cubic AlAs by GGA-PBE -> average electronic part of the relative permittivity 9.540 [measured: electronic permittivity = 8.16 (300 K)]
Sc3AlGaN5 [#44], (010)-plane biaxial strain: +0.75% by GGA-PBE (remark: doubtful) -> average electronic part of the relative permittivity 9.079, mean long-wavelength refractive index 3.013
HfSnO4 [P-4m2] by DFT-LDA -> average electronic part of the relative permittivity 5.250, mean long-wavelength refractive index 2.291, Δn (ne − no) -0.061
NaSbF6 [Fm-3m] by GGA-PBEsol -> average electronic part of the relative permittivity 1.752, mean long-wavelength refractive index 1.323, Δn (ne − no) 0.000, lowest zone-center optical phonon frequency (negative if imaginary) 15.84 cm⁻¹
LiSb2NbO6 [P4mm] by PBE+D3(BJ) (remark: doubtful) -> average electronic part of the relative permittivity 6.410, mean long-wavelength refractive index 2.532
Ga2SeS [#160], +1.12% [1-100]/[0001] shear strain by PBE+D3(BJ) (remark: doubtful) -> average electronic part of the relative permittivity 7.263, mean long-wavelength refractive index 2.695 [measured: unstrained Ga2SeS (alloy, P63/mmc): electronic permittivity = 6.21 (single-oscillator fit of optical refractive index)]
HgZn3S4 [#6], at a pressure of 4.5 GPa by GGA-PBEsol (remark: doubtful) -> average electronic part of the relative permittivity 6.811, mean long-wavelength refractive index 2.610
t-ZrO2 by GGA-PBEsol -> average electronic part of the relative permittivity 5.588, mean long-wavelength refractive index 2.364, Δn (ne − no) -0.130 [measured: electronic permittivity = 4.9 (tetragonal, orientation average); ZrO2 (baddeleyite, P21/c): size of the birefringence = 0.07 (single crystal, at 589 nm); ZrO2 (tetragonal, P42/nmc): refractive index = 2.05 (film, visible region, approximate)]
Mg2ZnO3 [#164], (0001)-plane biaxial strain: -2.4% by GGA-PBE -> average electronic part of the relative permittivity 3.670, mean long-wavelength refractive index 1.916, Δn (ne − no) 0.003
Ag3Cl2Br [#187] by GGA-PBE (remark: doubtful) -> average electronic part of the relative permittivity 5.221
MgCdSSe [#156], (10-10)-plane biaxial strain: -2.4% by GGA-PBEsol (remark: doubtful) -> average electronic part of the relative permittivity 5.684, mean long-wavelength refractive index 2.384
MgS2 [#166], initially R-3m by revPBE+D4 (remark: doubtful) -> average electronic part of the relative permittivity 6.101, mean long-wavelength refractive index 2.470
Ca2ZnN2 [#139], +2.4% [110] uniaxial strain by GGA-PBE (remark: doubtful) -> average electronic part of the relative permittivity 6.286, mean long-wavelength refractive index 2.507
MgZn3O4 [#156], (0001)-plane biaxial strain: -1% by GGA-PBE (remark: doubtful) -> average electronic part of the relative permittivity 4.413
K2NaGaAs2 [#72], -3% (001) biaxial strain, out-of-plane dimension fixed by GGA-PBEsol (remark: doubtful) -> average electronic part of the relative permittivity 7.605, mean long-wavelength refractive index 2.758
layered hexagonal AlN [#194] by GGA-PBEsol -> average electronic part of the relative permittivity 4.695 [measured: AlN (P63mc): electronic permittivity = 4.6]
Al8P3As5 [#6], -1.2% [001] uniaxial strain by GGA-PBEsol (remark: doubtful) -> average electronic part of the relative permittivity 9.037, mean long-wavelength refractive index 3.006
wurtzite CdS [P63mc], +1% biaxial strain in the (0001) plane by GGA-PBEsol (remark: doubtful) -> average electronic part of the relative permittivity 6.291, mean long-wavelength refractive index 2.508 [measured: unstrained CdS (P63mc): refractive index = 2.6 (at 500 nm, 298 K); unstrained CdS (wurtzite, P63mc): electronic permittivity = 5.31]
half-Heusler HfNiSi, at a pressure of 8 GPa by GGA-PBE (remark: doubtful) -> average electronic part of the relative permittivity 19.36, mean long-wavelength refractive index 4.401
LaAlInN3 [#156] by GGA-PBEsol (remark: doubtful) -> average electronic part of the relative permittivity 10.03, mean long-wavelength refractive index 3.167
NaMgAs [P4/nmm], at 1 GPa by GGA-PBEsol (remark: doubtful) -> average electronic part of the relative permittivity 8.094
AlPO4 [I-4], +2% biaxial strain in the (001) plane, other dimensions held by r2SCAN+D4 -> average electronic part of the relative permittivity 2.053, mean long-wavelength refractive index 1.433, Δn (ne − no) 0.000 [measured: unstrained AlPO4 (P3221): electronic permittivity = 2.32 (in the basal plane, optical value quoted from Weber's handbook); unstrained AlPO4 (berlinite): refractive index = 1.529 (at 589 nm, single tabulated index)]
moissanite-6H (SiC), relaxed at 12 GPa from form 2 of P63mc by PW91 -> average electronic part of the relative permittivity 6.915 [measured: SiC (6H, P63mc) at ambient pressure: electronic permittivity = 6.7 (300 K)]
AlSb [#216] by DFT-LDA -> average electronic part of the relative permittivity 11.81, mean long-wavelength refractive index 3.436, Δn (ne − no) 0.000 [measured: electronic permittivity = 9.88 (zincblende, 300 K), refractive index = 3.3 (at 2000 nm, at 2 µm wavelength)]
In3Al2BN6 [#157], +1% [0001] uniaxial strain by GGA-PBE (remark: doubtful) -> average electronic part of the relative permittivity 7.687, mean long-wavelength refractive index 2.773
rock-salt MgSe [Fm-3m] by GGA-PBE -> average electronic part of the relative permittivity 6.573 [measured: electronic permittivity = 5.95 (rock-salt)]
Sc8InGaAl2N12 [#2], (001)-plane biaxial strain: -1.5% by GGA-PBE (remark: doubtful) -> average electronic part of the relative permittivity 9.347, mean long-wavelength refractive index 3.057
zincite (ZnO) by GGA-PBEsol (remark: doubtful) -> average electronic part of the relative permittivity 5.634 [measured: electronic permittivity = 3.7]
CsCdI2Br [#47], -1.2% [010] uniaxial strain by GGA-PBEsol -> average electronic part of the relative permittivity 4.586
CdZn2Te3 [#156], -1% [1-100] uniaxial strain by GGA-PBE (remark: doubtful) -> average electronic part of the relative permittivity 9.159, mean long-wavelength refractive index 3.026
zinc-blende BP [F-43m] by GGA-PBEsol -> average electronic part of the relative permittivity 9.305, mean long-wavelength refractive index 3.050, Δn (ne − no) 0.000 [measured: electronic permittivity = 8.2 (zinc-blende), refractive index = 3.1 (zincblende, visible range)]
Hg2ZnTe3 [#5], -0.5% [100] uniaxial strain by GGA-PBE (remark: doubtful) -> average electronic part of the relative permittivity 13.01, mean long-wavelength refractive index 3.607